| compound | theory | cell volume per atom [A^3/atom] | experiment |
|---|---|---|---|
| antifluorite Mg₂Si | DFT (PBE) | 21.4 | volume = 21.22 Å³/atom (diffraction) |